crystal & symmetry & case & functional & theoretical smallest direct gap [eV] & experiment \\
\hline
HfSnS$_4$ & - & 2D form & HSE06 hybrid DFT & 1.869 & - \\
HfSi$_4$C$_5$ & P3m1 & - & GFN1-xTB (tight binding) & 1.376 & - \\
ordered Al$_{0.5}$Ga$_{1.5}$O$_3$ & R3 & (10-10) biaxial strain, ε = -0.8% & DFT (PBEsol) & 3.566 & Al0.5Ga1.5O3 (alloy, monoclinic beta, C2/m): band gap 5.15 eV (film, XPS energy loss onset) \\
ordered Sc$_{0.5}$In$_{0.5}$N & R-3m & +3% [0001] uniaxial strain, lateral dimensions fixed & GW (G0W0@PBE) & 2.629 & - \\
B20 RuSi & - & - & SCAN & 0.421 & band gap 0.26 eV (electrical transport) \\
W3MoSe8 & P-6m2 & - & optB88-vdW+U & 1.045 & - \\
Hf$_2$GeSiO$_8$ & C2 & - & HSE06@PBE & 6.274 & - \\
3R-WS2 & R3m & +2% biaxial strain in the (10-10) plane, other dimensions held & DFT-LDA & 1.760 & unstrained WS2 (3R, R3m): smallest direct gap 2.06 eV (77 K, A exciton transition energy, exciton binding not added) \\
Al$_5$B$_2$N$_7$ & R3m & with the lattice vectors of Ga$_5$B$_2$N$_7$ & r2SCAN meta-GGA & 4.078 & - \\
SnSiO4 & C2 & -3% biaxial strain in the (001) plane & HSE06@PBE & 4.672 & - \\
ordered AlAs$_{0.5}$P$_{0.5}$ & P-4m2 & - & rSCAN & 1.802 & - \\
Zn$_2$Ge$_3$Pb$_3$O$_8$ & P4mm & with the lattice vectors of Zn$_2$Ge$_3$Sn$_3$O$_8$ & DFT-LDA & 0.288 & - \\
CuCd2GaS4 & I-42m & - & HSE06 hybrid DFT & 1.760 & - \\
cubic SrTiO3 & Pm-3m & - & GW (G0W0@PBE) & 3.678 & smallest direct gap 3.75 eV (cubic perovskite, Γ-Γ) \\
antiperovskite Ca$_3$SbN & - & under uniaxial strain of +1% in the [110] direction & GW (G0W0@PBE) & 0.810 & - \\
Cd3ZnSSe3 & Cm & +3% biaxial strain in the (001) plane & HSE06@PBE & 1.381 & - \\
MoS2 & - & sheet & HSE06 hybrid DFT & 2.310 & - \\
MgCdZnO$_3$ & Imm2 & under uniaxial strain of -3% in the [100] direction & AM05 & 0.679 & - \\
ordered W$_{0.5}$Mo$_{0.5}$O$_3$ & - & 2D form & HSEsol & 1.841 & - \\
cubic LaAlO$_3$ & Pm-3m & - & DFT (PBEsol) & 3.525 & LaAlO3 (perovskite, R-3c): band gap 5.6 eV \\
CuAu-ordered GaAs$_{0.5}$P$_{0.5}$ & - & -4.5% (001) biaxial strain, out-of-plane dimension fixed & PW91 & 1.345 & GaAs0.5P0.5 (alloy, F-43m): smallest direct gap 2.04 eV (polycrystal, 1e+17 carriers per cm³, 300 K, electroreflectance) \\
AlBN$_2$ & P-6m2 & - & PBE0 & 4.268 & - \\
SnSi2O6 & C222 & at 7.5 GPa & PBE0@PBE & 5.873 & - \\
Al$_4$B$_3$P$_7$ & Cm & +1% (001) biaxial strain, out-of-plane dimension fixed & RPBE & 1.069 & - \\